Q: What does r2SCAN+rVV10 give for TlIn3Te2 [P3m1]?
A: The magnetic moment is 0.00 μB per atom.

Q: What does isotropic Eliashberg theory in PBEsol give for Nb2Be2Al intermetallic [#43]?
A: The superconducting temperature by isotropic Eliashberg theory is 0.6 K.

Task: estimate the r2SCAN meta-GGA result for CaPb intermetallic [#123].
Answer: share of sunlight that a flat surface absorbs 33 %, plasmonic quality −ε1/ε2 at 532 nm 0.34, reflectance at 532 nm 60 %, transmittance of daylight through a film 10 nm thick 51 %, contrast of the reflectance between polarisations at 532 nm 22 points and ratio of the second-greatest to the greatest of the three principal plasma energies 1

Q: What does the learned potential PET-MAD give for AgI [Fm-3m]?
A: The height above the crystal of the lowest other structure found, as a learned potential alone relaxes both is -48 meV per atom.

Q: What does r2SCAN meta-GGA give for BeAlWN3 (beryllium aluminum tungsten nitride) [#156] (remark: or more)?
A: The electron mass in the heaviest direction is 50 mₑ.

In the lab, InTeI (monoclinic, P21/c) shows a density of 5.07 g/cm³ (experimental density, not X-ray).
Q: What does HSE06+D3 give for InTeI [#36]?
A: The calculated least direct gap is 2.19 eV, the density is 5.67 g/cm³ and the energy above competing phases is -26 meV/atom.

Task: estimate the r2SCAN+rVV10 result for ThGeSe [#44].
Answer: formation energy -1.47 eV per atom

Q: What does r2SCAN meta-GGA give for PbZnO2 (lead zinc oxide) [#99]?
A: The calculated band gap is 1.76 eV.

Task: estimate the r2SCAN meta-GGA result for MgNi2B2 (magnesium nickel boride) [#139].
Answer: formation energy -0.27 eV per atom

Task: estimate the r2SCAN+rVV10 result for Cs2Na2TiTe4 (cesium sodium titanium telluride) [#132].
Answer: volume 41.1 Å³ per atom

Q: What does r2SCAN+rVV10 give for shandite Co3InSnS2?
A: The magnetic moment is 0.00 μB per atom.

Q: What does r2SCAN+rVV10 give for Ca3LaBi3 intermetallic [#161]?
A: The density is 6.46 g/cm³, the energy above competing phases is -19 meV/atom and the cohesive energy is 3.79 eV/atom.

Task: estimate the r2SCAN meta-GGA result for MgIn2 intermetallic [#164].
Answer: formation energy -0.06 eV per atom

Q: What does DFT (PBEsol) give for LiRuCuSi (lithium ruthenium copper silicide) [#129]?
A: The magnetic moment is 0.00 μB per atom.

Task: estimate the r2SCAN+U result for LiNi2CrO4 [Fmmm].
Answer: density 5.60 g/cm³ and energy above competing phases 15 meV/atom

Task: estimate the DFT (PBE) result for LuInGa2 intermetallic [#123].
Answer: volume 20.7 Å³ per atom

Q: What does r2SCAN meta-GGA give for BaTh2Pd3P3 (barium thorium palladium phosphide) [#187]?
A: The spin polarisation of the current, negative for the minority spin is 0.0 %, the lowest plasma frequency of any direction is 0.90 eV, the highest plasma frequency of any direction is 2.34 eV, the resistivity times mean free path is 28.1 10⁻¹⁶ Ω m², the resistivity times mean free path, along the best axis is 20.2 10⁻¹⁶ Ω m² and the resistivity times mean free path, along the worst axis is 126.1 10⁻¹⁶ Ω m².

Q: What does a calculation of effective masses (r2SCAN on HSE06's structure, without spin-orbit coupling) give for ZnCN2 [#160]?
A: The mean hole mass is 1.29 mₑ, the density-of-states mass of the electrons is 0.58 mₑ, the electron mass in the lightest direction is 0.46 mₑ, the electron mass in the heaviest direction is 0.97 mₑ, the electrons' distance to the next band at their edge is 4.84 eV and the density-of-states mass of the holes is 2.49 mₑ.

Q: What does r2SCAN meta-GGA give for PbZr2GeO8 [#121]?
A: The density is 7.16 g/cm³, the energy above competing phases is 43 meV/atom and the cohesive energy is 5.93 eV/atom.

Task: estimate the r2SCAN meta-GGA result for Pd4SiTe [#123].
Answer: width of the hyperbolic range of photon energy 0.00 eV, chroma C* 8, lightness L* 76, redness a* 5, yellowness b* 6 and least plasma energy over polarisations 5.01 eV

Experiment gives RhAl (Pm-3m) a formation enthalpy of -212.7 kJ/mol (powder, direct synthesis calorimetry).
Q: What does r2SCAN meta-GGA give for B2 RhAl [#221]?
A: The formation energy is -1.17 eV per atom.

Q: What does r2SCAN with spin-orbit coupling give for Bi2InPSe3 [#160]?
A: The band gap with spin-orbit coupling in r2SCAN is 0.23 eV.

Task: estimate the r2SCAN meta-GGA result for NaTl2ScF6 (sodium thallium scandium fluoride) [#225].
Answer: formation energy -3.12 eV per atom

Task: estimate the r2SCAN, from the optical spectrum result for Ca2In5Si (calcium indium silicide) [#123].
Answer: plasma energy of the free electrons 7.11 eV